Q: What does r2SCAN+D3(BJ) give for zinc blende aluminium antimonide?
A: The bulk modulus is 58 GPa.
In the lab, it shows a bulk modulus of 58.2 GPa.

Task: estimate the DFT-PBEsol result for baddeleyite titanium(IV) oxide.
Answer: volume 9.6 Å³ per atom
Measurements on TiO2 (P21/c) find a volume of 8.68 Å³/atom (diffraction).

Q: What does DFT-PBEsol give for ordered Sc0.8Al0.2N in R-3m, #166 (sheared by +3.6% between the [11-20] and [0001] axes)?
A: The mean distance to the nearest neighbour is 2.153 Å, the shortest distance from N to its first shell of neighbours is 2.070 Å and the longest distance from N to its first shell of neighbours is 2.248 Å.

Task: estimate the DFT (LDA) result for 8H-ZnS in P63mc (-0.5% biaxial strain in the (10-10) plane).
Answer: hole mass (harmonic mean over directions) 0.366 m_e
Experiment gives unstrained ZnS (phase not stated) a hole mass of 0.59 m_e.

Q: What does DFT (LDA) give for NaInGeS4 in P63 (at 8 GPa) (remark: doubtful)?
A: The mean electron effective mass is 0.38 electron masses.

Task: estimate the DFT-HSE06 result for ordered CdSe0.75S0.25 in P-43m, #215.
Answer: calculated smallest direct gap 1.700 eV

Q: What does DFT-PBE give for Ba3DyFeS6 in R-3c?
A: The lattice constant a is 11.95 Å and the lattice constant c is 13.38 Å.

Task: estimate the DFT-PBEsol result for MgSiO3 (magnesium metasilicate) in Cm, #8 (under biaxial strain of +1.5% in the (100) plane).
Answer: energy relative to the unstrained cell 2.427 meV/atom and mean in-plane stress, positive in tension 2.798 GPa

Q: What does DFT-r2SCAN give for SiPbN2F2 in Cmmm (at 7.5 GPa) (remark: doubtful)?
A: The density of states within about 0.2 eV of the Fermi level is 0.048 states/eV per atom.

Q: What does WC give for MoTaSe2Te2 in P3m1, #156 (under biaxial strain of +1.6% in the (0001) plane)?
A: The density of states within about 0.2 eV of the Fermi level is 0.513 states/eV per atom.

Task: estimate the PBE+D3(BJ) result for HfTiS2Se2 in P3m1, #156.
Answer: density 5.860 g/cm³, mean distance to the nearest neighbour 2.521 Å, lattice constant a 3.552 Å, lattice constant c 11.63 Å and mean distance from the Hf site to its 6 nearest neighbours 2.584 Å

Task: estimate the DFT-PBEsol result for TaSiC2 in P3m1.
Answer: density of states within about 0.4 eV of the Fermi level 0.305 states/eV per atom

Task: estimate the PET-OMAD-S (machine-learned potential) result for NaH6TeO6F in R3, #146 (-2.4% uniaxial deformation along [0001]).
Answer: volume 9.4 Å³ per atom

Q: What does revPBE give for BiAg3 in Pm-3m, #221 (remark: doubtful: it includes the strain energy of another functional's geometry)?
A: The formation energy is 0.16 eV per atom.

Task: estimate the DFT-PBEsol result for NbVSiN in R3m, #160 (pressure: 3 GPa).
Answer: density of states within about 0.2 eV of the Fermi level 0.903 states/eV per atom and mean Fermi velocity 3.110 10⁵ m/s

Q: What does DFT-PBEsol give for La3Pt2 in R-3?
A: The volume is 26.7 Å³ per atom.